Simulation summary

[PBE] Hf₅B₂O₁₃ (space group #5): density = 6.78 g/cm³, energy above competing phases = 92 meV/atom, cohesive energy = 7.36 eV/atom
[r2SCAN+U] barium chromate(V) (space group #5): density = 5.24 g/cm³, energy above competing phases = -34 meV/atom; vs measured: Ba3Cr2O8 (hexagonal, R-3m): density 5.25 g/cm³ (298 K)
[r2SCAN+rVV10] Ba6N3Br2Cl (space group P-3m1): net moment = 0.0 μB/atom
[PBE] zirconium dioxide (space group #194): density = 6.35 g/cm³, energy above competing phases = 566 meV/atom, cohesive energy = 7.00 eV/atom; vs measured: ZrO2 (monoclinic, P21/c): density 5.73 g/cm³; ZrO2 (phase not stated): cohesive energy 7.573 eV per atom (heats of formation)
[HSE06] Rb₂KAlF₆ (space group #82): volume = 17 Å³/atom
[r2SCAN+rVV10] Ca₂Cr₂Ge₂C (space group #139): net moment = 0.6 μB/atom
[HSE06] BaLa₂Be₂HfO₈ (space group #147): volume = 13 Å³/atom
[HSE06] LuBN₂ (space group #122): calculated band gap = 2.9 eV
[HSE06] Cs₂HgF₄ (space group #139): calculated band gap = 3.9 eV
[r2SCAN] CrWO₄ (space group #12): density = 7.95 g/cm³, energy above competing phases = -24 meV/atom, cohesive energy = 6.15 eV/atom
[r2SCANh] barium iodide (space group #225): energy of formation = -2.1 eV/atom; vs measured: BaI2 (PbCl2 type, Pnma): formation enthalpy -144 kcal/mol, or -2.081 eV/atom (298 K)
[r2SCAN+U] K3NiF6 (space group C2/m): net moment = 0.0 μB/atom
[r2SCAN+U] LiCo₂TeO₆ (space group #146): energy of formation = -1.5 eV/atom
[r2SCAN] Tl₂CoI₄ (space group #4): largest atomic moment = 2.45 μB, magnetisation = 0.00 T, lead of parallel spins over the best other order = -1 meV per magnetic atom
[optB86b-vdW] erbium chloride (space group #12): energy of formation = -2.5 eV/atom; vs measured: formation enthalpy -998.7 kJ/mol (298 K)
[r2SCAN+rVV10] cesium magnesium hexacyanoferrate(II) (space group #225): energy of formation = -0.4 eV/atom
[r2SCAN] Ti4Co4Be2Si5 (space group I4/mmm): energy of formation = -0.6 eV/atom
[r2SCAN+rVV10] cubic cadmium sulphide (space group #216), no spin: bulk modulus = 63 GPa; vs measured: CdS (P63mc): bulk modulus 62 GPa
[r2SCAN+D4] SiNF (space group #29), (0 1 0)-oriented surface: ionization energy = 8.7 eV
[r2SCAN+U] HgAlCrF₅ (space group #15): energy of formation = -2.9 eV/atom
[r2SCAN+U] KNaNi₂O₄ (space group #8): density = 4.68 g/cm³
[r2SCAN] LaIrSnGe₂ (space group #107): energy of formation = -0.7 eV/atom
[r2SCAN] monoclinic silver(I,III) oxide: energy to give off O2 = 0.30 eV per molecule, mass that the first step gives off as O2 = 6.5 %
[HSE06] LuSF (space group R-3m): net moment = 0.0 μB/atom
[PBE] PbZnF₆ (space group #148): volume = 15 Å³/atom; vs measured: volume 13.86 Å³/atom (diffraction)
[r2SCAN+rVV10] BaV3S6I2 (space group P321): shear modulus = 11 GPa, Young's modulus = 29 GPa
[RPBE against the same mixture] Th₇Ni₃As₁₄ (space group #44), compare: mixture: energy in RPBE above the mixture of its competing phases = 21 meV per atom
[r2SCAN] LiMgBN₂ (space group #160): energy of formation = -1.1 eV/atom
[r2SCAN] Rb₂NaLaAs₂ (space group #72): density = 3.67 g/cm³, energy above competing phases = 30 meV/atom, cohesive energy = 2.93 eV/atom
[r2SCAN] Ni₂Be₂Cd (space group #139), no spin: density = 7.49 g/cm³, cohesive energy = 3.73 eV/atom, states at Fermi level = 0.53 per eV per atom
[r2SCAN] LiBeAlF₆ (space group #1): density = 2.82 g/cm³, energy above competing phases = 93 meV/atom, cohesive energy = 5.09 eV/atom
[r2SCAN+rVV10] TaBS (space group #160): volume = 14 Å³/atom